With PBE+U, we obtain for orthorhombic EuBa₅Ge₆Si₂ (space group Cmmm) a volume of 30.6 Å^3/atom.
Calculations on monoclinic TaGaTe₄ (space group P2/m) with HSE06 hybrid DFT yield a calculated band gap of 0.00 eV.
Calculations on Ni8In2Se (space group P4/mmm) with PET-OMat-S (machine-learned potential) yield a modulus of rigidity (Hill average) of 53.13 GPa, a Young's modulus (Voigt–Reuss–Hill average) of 142.4 GPa, a C11 of 196.5 GPa, a C12 of 123.0 GPa, a C13 of 126.1 GPa and a C33 of 191.7 GPa.
Calculations on a two-dimensional structure of ordered Hf₀.₅Zr₀.₅S₂ with DFT (PBEsol) (remark: doubtful) yield a CBM effective mass of 0.45 m_e.
Calculations on Al2TeSe (space group R3m) with RPBE+D3 yield a directionally averaged hole effective mass (harmonic mean) of 0.395 m_e.
Calculations on tetragonal AlTc₂ (space group I4/mmm) with DFT (PBEsol) yield a volume of 13.7 Å^3/atom.
Calculations on B11 AgTi with revPBE yield a DOS within ~0.2 eV of EF of 0.624 states/eV per atom.
Calculations on tetragonal ordered PbSe₀.₅S₀.₅ (space group P-4m2) (fixed Hg₂SeS cell) with DFT-LDA yield a DOS within ~0.2 eV of EF of 0.309 states/eV per atom and a mean Fermi velocity ⟨vF⟩ of 4.988 10⁵ m/s.
With revPBE, we obtain for tetragonal CrN (chromium nitride) (space group I4/mmm) (ε_[110] = -1.6%, uniaxial) a DOS within ~0.4 eV of EF of 0.479 states/eV per atom and a maximum spin magnetic moment on a single atom of 2.409 Bohr magnetons. In experiments on unstrained CrN (orthorhombic antiferromagnetic, Pnma), the ordered moment is 2.36 μB (for Cr, neutron diffraction).
Calculations on hexagonal TiCsBr₃ (space group P6₃/mmc) (under biaxial strain of +1% in the (0001) plane) with PET-OMat-S (machine-learned potential) yield a strain energy Es of 0.525 meV per atom and a mean in-plane stress σ∥ (positive = tensile) of 0.238 GPa.
With DFT (PBEsol), we obtain for cubic LaFeO₃ (lanthanum ferrite) (space group Pm-3m) (pressure: 3 GPa) a total magnetic moment per atom of 0.55 μ_B/atom. Experimentally, LaFeO3 (orthorhombic perovskite, Pnma) at ambient pressure has a saturation moment per atom of 0.0088 μB (single crystal, in a saturating field, weak ferromagnetic moment of canted antiferromagnet).
With vdW-DF-cx, we obtain for rhombohedral CaCNP (space group R3m) a CBM effective mass of 1.09 m_e.
With DFT-LDA, we obtain for hexagonal Al₂PBr (space group P-6m2) (pressure: 4 GPa) a volume of 22.2 Å^3/atom.
Calculations on Ir2TlPb2 (space group P-3m1) (+1.2% uniaxial strain along [0001]) with r2SCAN meta-GGA yield a N(EF) of 0.318 states/eV per atom.
With PET-OMat-S+D3(BJ) (machine-learned potential), we obtain for willemite-II silicon nitride (space group I-43d) (under biaxial strain of +3% in the (001) plane) a volume of 9.9 Å^3/atom. As measured, unstrained Si3N4 (P63/m) has a volume of 10.39 Å³/atom (200 K, diffraction).
Calculations on trigonal ordered CdSe₀.₅Te₀.₅ (space group P3m1) with MS2 yield a calculated band gap of 0.47 eV.
With DFT (PBE), we obtain for In3GaTe4 (space group I422) a volume of 32.0 Å^3/atom.
Calculations on monoclinic NiTiZr₂Si₄ (space group Pm) (uniaxially strained by -3% along [010], zero transverse strain) with DFT (PBE) yield a DOS within ~0.2 eV of EF of 0.508 states/eV per atom, a strain energy Es of 11.01 meV per atom and a uniaxial stress (tension positive) of -7.704 GPa.
Calculations on trigonal GaBP₂ (space group P3m1) (under biaxial strain of +2% in the (0001) plane) with DFT (PBEsol) yield an ε⊥ (normal to the (0001) plane) of -0.508 %.
Calculations on Fe5Ni3 (space group Cmmm) with SevenNet-l3i5 (machine-learned potential) yield a bulk elastic modulus of 142 GPa.
With TPSS, we obtain for monoclinic GeSi₂ (space group C2/m) (ε_[100] = +2.4%, uniaxial) a volume of 21.6 Å^3/atom.
With r2SCAN+rVV10, we obtain for L12-ordered PdFe₃ a DOS within ~0.2 eV of EF of 0.956 states/eV per atom, a spin polarization P close to the Fermi level of -74.33 % and a maximum spin magnetic moment on a single atom of 2.957 Bohr magnetons.
With MACE-MPA-0 (machine-learned potential), we obtain for Na2HgGeO4 (space group Pmm2) (remark: without LO-TO splitting) a highest phonon wavenumber at q = 0 (without LO–TO splitting) of 545 cm⁻¹.
With PET-OMat-S (machine-learned potential), we obtain for tetragonal AlInRb₂Se₄ (space group I-42m) a formation energy from the elements of -1.00 eV per atom.